Simulation summary

When CrMnCo4Al2 (space group R-3m, No. 166) is calculated with r2SCAN (remark: doubtful: it includes the strain energy of another functional's geometry), the formation energy is -0.30 eV/atom. When GaAl4P4As (space group I-4, No. 82) is calculated with r²SCAN+D3(BJ) (remark: doubtful: it includes the strain energy of another functional's geometry), the formation energy is -0.66 eV/atom. We ran HSE06 on CaLaMn4As4 (space group P4/mmm, No. 123) (remark: without LO-TO splitting) and found that its highest zone-center phonon frequency is 230 cm-1. We ran PBEsol on FePt2Mn (space group Pmmm, No. 47) (remark: not the ground state) and found that its density of states within about 0.2 eV of the Fermi level is 1.067 states/eV per atom, its mean Fermi velocity is 3.118 10⁵ m/s, its spin polarisation near the Fermi level is -8.23 %, its shear modulus (Hill average) is 85.95 GPa, its Young's modulus (Hill average) is 223.3 GPa and its largest spin moment on one atom is 3.408 μB. When Ta4SnC2Se (space group P-6m2) is calculated with LDA, the density of states within about 0.2 eV of the Fermi level is 0.380 states/eV per atom. We ran PBEsol on Ruddlesden-Popper Ba2SnO4 (space group I4/mmm, No. 139) (-1% uniaxial strain along [110]) and found that its volume is 16.1 Å³/atom. Experimentally, unstrained Ba2SnO4 (I4/mmm) has a volume of 16.17 Å³/atom (diffraction). When TiRh4Zn2Ge (space group P4/mmm) is calculated with LDA (remark: doubtful: it includes the strain energy of another functional's geometry), the formation energy is -0.67 eV/atom. We ran mBEEF on FePbTeO6 (space group P-31m) and found that its net magnetic moment is 0.25 μB/atom. We ran optB88-vdW on SrSe2 (space group C2/c, No. 15) and found that its volume is 29.3 Å³/atom. When SnB2O3F2 (space group P31m, No. 157) is calculated with r2SCAN, the hole mass (harmonic mean over directions) is 1.531 m_e, the shear modulus (Hill average) is 54.11 GPa, the Young's modulus (Hill average) is 128.9 GPa, the elastic constant C11 is 247.9 GPa and the elastic constant C12 is 65.51 GPa. We ran r2SCAN on Ta6W5Nb (space group Immm, No. 71) (-0.5% biaxial strain in the (001) plane) and found that its lattice constant a is 4.559 Å, its lattice constant b is 6.441 Å, its lattice constant c is 13.81 Å, its density is 17.18 g/cm³, its mean distance to the nearest neighbour is 2.786 Å and its shortest distance from Nb to its first shell of neighbours is 2.803 Å. We ran PET-OMat-S (machine-learned potential) on Ni4Zn5 (space group I4/mmm, No. 139) and found that its shear modulus (Hill average) is 45.25 GPa, its Young's modulus (Hill average) is 121.7 GPa, its elastic constant C11 is 202.1 GPa, its elastic constant C12 is 70.04 GPa, its elastic constant C13 is 116.0 GPa and its elastic constant C33 is 168.6 GPa. We ran PBEsol on MgHfPd2 (space group Cmmm, No. 65) and found that its formation energy is -0.69 eV/atom. We ran r2SCAN on Hf4NiPd7Pb4 (space group P-43m, No. 215) and found that its formation energy is -0.45 eV/atom. When Ba2ZnTeO6 (space group R-3m, No. 166) is calculated with r2SCAN, the formation energy is -2.26 eV/atom. When HfWV2C4 (space group C2/m, No. 12) is calculated with r2SCAN, the bulk modulus is 295 GPa. When La2Y3LuO9 (space group P3m1, No. 156) is calculated with SevenNet-0 (machine-learned potential), the elastic constant C44 is 59.15 GPa, the Poisson's ratio (Hill average) is 0.405, the longitudinal speed of sound in a polycrystal is 5.006 km/s, the transverse speed of sound in a polycrystal is 2.000 km/s and the elastic Debye temperature is 276.1 K. We ran SCC-DFTB+LJ (tight binding) on C24H18N6 (space group P-1, No. 2) (at 1 GPa) and found that its theoretical smallest direct gap is 0.367 eV. We ran PBEsol on TlHgSbBr6 (space group P312) and found that its mean electron effective mass is 0.90 m_e. When In5AlN4P2 (space group P3m1, No. 156) (+2% uniaxial strain along [11-20]) is calculated with r2SCAN, the mean transverse strain is -0.623 %. When Ca2OsBiO6 (space group R-3, No. 148) (-3% biaxial strain in the (0001) plane) is calculated with HSE12, the largest spin moment on one atom is 2.266 μB. We ran MACE-MPA-0 (machine-learned potential) on MoFe3 (space group Cmcm, No. 63) and found that its formation energy is 0.08 eV/atom. We ran PET-OMAD-S (machine-learned potential) on Pb2S3 (space group C2/c) and found that its formation energy is -0.36 eV/atom. When Cs4Mg2Cd2Sb3As (space group Fmm2, No. 42) (at 1.5 GPa) is calculated with TASK, the mean electron effective mass is 0.25 m_e.